DFT results

crystal & space group & system & theory & remark & result & measured \\
\hline
ScZr2Ni2 & P4/mbm & (100) surface, 7.3 Å film & HSE06 & - & density of states within about 0.2 eV of the Fermi energy 0.632 states/eV per atom & - \\
SrCaPdGa & No. 38 & (110) surface plane, 10.7 Å film & r2SCAN+SOC & doubtful: it includes the strain energy of another functional's geometry & γ_surf 0.7 J/m2 & - \\
BeCdO2 & I-42d & (110) surface, 6.5 Å film & optB86b-vdW & - & calculated E_gap 1.8 eV & - \\
orthorhombic NiGe & - & (010) surface plane, 3.4 Å film & GGA-PBEsol & - & work function φ 4.9 eV & - \\
Mn3Ir3Co3Pb2Si & No. 44 & - & MACE-MPA-0 (machine-learned potential) & doubtful: it relaxed to a cell whose proportions differ from the given one's by over 8% & formation enthalpy 0.0 eV/atom & - \\
TiV6Mn2 & No. 12 & (100) surface plane, 8.8 Å film & HSE06 & doubtful: it includes the strain energy of another functional's geometry & γ_surf 3.4 J/m2 & - \\
La2FePdO6 & R-3 & (11-20) surface, 8.5 Å film & r2SCAN+rVV10 & not the ground state & electron affinity (EA) 5.0 eV & - \\
Ga8S8TeSe3 & Pmm2 & - & r²SCAN & - & atomic volume 25 Å³/atom & - \\
AgGaTe2 & No. 160 & (11-20) surface plane, 4.4 Å film & r²SCAN & - & γ_surf 0.1 J/m2 & - \\
Hf3IrAu2Al3 & No. 189 & - & HISS & - & density of states within about 0.2 eV of the Fermi energy 0.340 states/eV per atom & - \\
PuPt2Si2 & No. 129 & - & LDA & not the ground state & density of states within about 0.2 eV of the Fermi energy 2.344 states/eV per atom; electron spin polarization in an energy window around E_F 77.48 %; max. atomic spin moment m_s 4.909 μ_B & - \\
Mg11MnB4N12 & Amm2 & far pair & MS-PBEl & - & calculated width of the largest electronic gap close to E_F 0.584 eV; calculated energy gap between occupied and unoccupied states 0.584 eV & - \\
CdZn4SeTe4 & No. 8 & Cd_Te× (site 4 of 4), 30-atom cell & HSE06 & - & calculated width of the largest electronic gap close to E_F 0.893 eV; calculated energy gap between occupied and unoccupied states 0.000 eV & - \\
BaCuSe2 & - & (001) film, about 9 Å thick (on the ordered crystal's own axes), with S for the outermost Se & TM & - & work function φ 4.6 eV & - \\
ordered Mg0.4Cd0.6Te & No. 5 & (100) surface plane, 5.1 Å film & r²SCAN & - & γ_surf 0.5 J/m2 & - \\
SrCaNiZn & R3m & - & r²SCAN & - & unit-cell parameter a 4.189 angstrom; lattice constant c 22.85 angstrom & - \\
Co3Si & No. 194 & Pd_Si, 1 in 6 & HSE06 & - & electron spin polarization in an energy window around E_F -9.79 %; max. atomic spin moment m_s 2.077 μ_B & - \\
wurtzite MgSe & No. 186 & Pt_Mg, 1 in 24 & GGA-PBEsol & - & total spin magnetic moment of the cell 2 μ_B; max. atomic spin moment m_s 0.816 μ_B & - \\
V3Ru3Ga2 & No. 160 & (11-20) surface plane, 4.2 Å film & r²SCAN & - & work function φ 4.5 eV & - \\
Hf2Nb2In & No. 139 & Sn_In, 1 in 5 & SevenNet-0 (machine-learned potential) & doubtful: it relaxed to a cell whose proportions differ from the given one's by over 8% & substitution energy E_sub -0.3 eV & - \\
EuIrAl4Si2 & P4/mmm & Mn substituting for Ir, 1 in 4 & HSE06 & doubtful: it includes the strain energy of another functional's geometry & substitution energy E_sub 4.5 eV & - \\
Gd2Ti2O7 & Fd-3m & F substituting for O (next to 4 Gd), 1 in 28 & r²SCAN & - & total spin magnetic moment of the cell 57 μ_B; max. atomic spin moment m_s 6.900 μ_B & - \\
In3AlSb2As2 & Amm2 & - & r²SCAN & - & atomic volume 30 Å³/atom & - \\
Au & - & (0001) surface plane, 9.8 Å film & PET-OMat-S (machine-learned potential) & - & γ_surf 0.6 J/m2 & Au (Fm-3m): mean surface energy 1.37 J/m² (measurement temperature uncertain) \\
Y6PSe3S2 & No. 12 & N_i×, 36-atom cell, from the pure elements & HSE06 & doubtful: it includes the strain energy of another functional's geometry & defect formation energy -0.2 eV & - \\
InCuHfSe3 & Cmcm & neutral Cu-on-Hf antisite, 36-atom cell, from the pure elements & HSE06 & doubtful: it includes the strain energy of another functional's geometry & defect formation energy 5.5 eV & - \\
HfSeH2 & No. 160 & Va_H× (site 1 of 2), 32-atom cell, from the pure elements & LDA & doubtful: it includes the strain energy of another functional's geometry & defect formation energy 1.0 eV & - \\
NaSnF2Br & P21/m & (010) surface, 8.1 Å film & LDA & - & calculated direct band gap 3.261 eV & - \\
anorpiment (As2S3) & - & Cd_As (site 1 of 4), 1 in 16 & HSE06+D3(BJ) & - & calculated width of the largest electronic gap close to E_F 2.281 eV; calculated energy gap between occupied and unoccupied states 0.000 eV & undoped As2S3 (monoclinic alpha (orpiment), P21/c): band gap 2.7 eV (optical absorption) \\
delafossite AgAlO2 & R-3m & - & GGA-PBEsol & - & atomic volume 11 Å³/atom & AgAlO2 (P63/mmc): volume 11.09 Å³/atom (diffraction) \\
Mo2VSnS8 & No. 156 & Sb_Mo (site 1 of 2), 1 in 6 & vdW-DF-cx & doubtful: it includes the strain energy of another functional's geometry & substitution energy E_sub 4.4 eV & - \\
BaMgSi & No. 62 & (010) surface plane, 7.1 Å film & r²SCAN & - & γ_surf 0.8 J/m2 & - \\